DFT results

LDA predicts that Ba1 Nb2 O6 Sr1 (P4/mmm, tetragonal) has a ΔE<sub>f</sub> of -3.29 eV atom⁻¹.

PBEsol predicts that Ba2ZrTiO6 (P4mm) (started as Cm) has a ΔE<sub>f</sub> of -3.31 eV atom⁻¹.

r²SCAN+rVV10 gives Bi1 Br1 Te1 (P6<sub>3</sub>mc, hexagonal) (remark: doubtful: it includes the strain energy of another functional's geometry) a ΔE<sub>f</sub> of -0.65 eV atom⁻¹. As measured, Bi1 Br1 Te1 (P3m1) has a formation enthalpy of -127.2 kJ/mol, or -0.4394 eV/atom (298 K, from decomposition vapour pressure data).

WC gives NbVN2 (P-6m2) (remark: doubtful: it includes the strain energy of another functional's geometry) a ΔE<sub>f</sub> of -1.30 eV atom⁻¹.

PET-OMat-S (machine-learned potential) gives Au3 Pd4 Sn2 (P-3m1, trigonal) a ΔE<sub>f</sub> of -0.05 eV atom⁻¹.

rev-vdW-DF2 predicts that As1 N1 Pb1 V1 (P3m1, trigonal) has a ΔE<sub>f</sub> of -0.22 eV atom⁻¹.

r2SCAN predicts that As5 Ga6 P1 (P3m1, trigonal) has a ΔE<sub>f</sub> of -0.46 eV atom⁻¹.

PBE predicts that In1 Sc1 Y2 Zn8 (Pmm2, orthorhombic) has a ΔE<sub>f</sub> of -0.31 eV atom⁻¹.

PBEsol gives TaNbMo2Al12 (Pmmm) a ΔE<sub>f</sub> of -0.32 eV atom⁻¹.

MACE-MPA-0 (machine-learned potential) predicts that α-BeO has a ΔE<sub>f</sub> of -2.88 eV atom⁻¹. In experiments on BeO (P63mc), the formation enthalpy is -608 kJ/mol (wurtzite).

LDA predicts that Na3 Se4 Y1 Zn1 (P-43m, cubic) (remark: doubtful: it includes the strain energy of another functional's geometry) has a ΔE<sub>f</sub> of -0.91 eV atom⁻¹.

PBEsol predicts that Co3 Ge1 Ni5 Si3 (Pm, monoclinic) has a ΔE<sub>f</sub> of -0.52 eV atom⁻¹.

TPSS gives C1 Ge2 Si1 (Cm, monoclinic) (remark: doubtful: it includes the strain energy of another functional's geometry) a ΔE<sub>f</sub> of 0.33 eV atom⁻¹.

r2SCAN gives a sheet of In2SeS a ΔE<sub>f</sub> of -0.69 eV atom⁻¹.

SCAN gives Pb2 S1 Te1 (P4/mmm, tetragonal) a ΔE<sub>f</sub> of -0.43 eV atom⁻¹.

LAK predicts that Co1 Fe2 Ni2 Pt3 (Pmmm, orthorhombic) (remark: doubtful: it includes the strain energy of another functional's geometry) has a ΔE<sub>f</sub> of -0.28 eV atom⁻¹.

PBE predicts that Al1 Cu7 (P2/m, monoclinic) has a ΔE<sub>f</sub> of -0.06 eV atom⁻¹.

PBE predicts that Ba1 Sn6 Sr1 (Fm-3m, cubic) has a ΔE<sub>f</sub> of -0.37 eV atom⁻¹.

PBE gives Hf1 O2 (Pca2<sub>1</sub>, orthorhombic) a ΔE<sub>f</sub> of -3.44 eV atom⁻¹. In the lab, Hf1 O2 (monoclinic, P21/c) shows a formation enthalpy of -1144.7 kJ/mol (298 K).

PBEsol predicts that Ni6 Pt1 Ru1 (Pmm2, orthorhombic) has a ΔE<sub>f</sub> of 0.05 eV atom⁻¹.

rSCAN gives Ge7 Ni6 Pd2 Si1 (Pm, monoclinic) (remark: doubtful: it includes the strain energy of another functional's geometry) a ΔE<sub>f</sub> of -0.31 eV atom⁻¹.

PBE predicts that Ge1 Sb2 Se1 Te3 (Imm2, orthorhombic) has a ΔE<sub>f</sub> of -0.06 eV atom⁻¹.

r2SCAN gives Al3 C5 Hf3 (P6<sub>3</sub>/mmc, hexagonal) a ΔE<sub>f</sub> of -0.79 eV atom⁻¹.

PBEsol gives In7AlN8 (P-42m) (remark: doubtful: it includes the strain energy of another functional's geometry) a ΔE<sub>f</sub> of -0.16 eV atom⁻¹.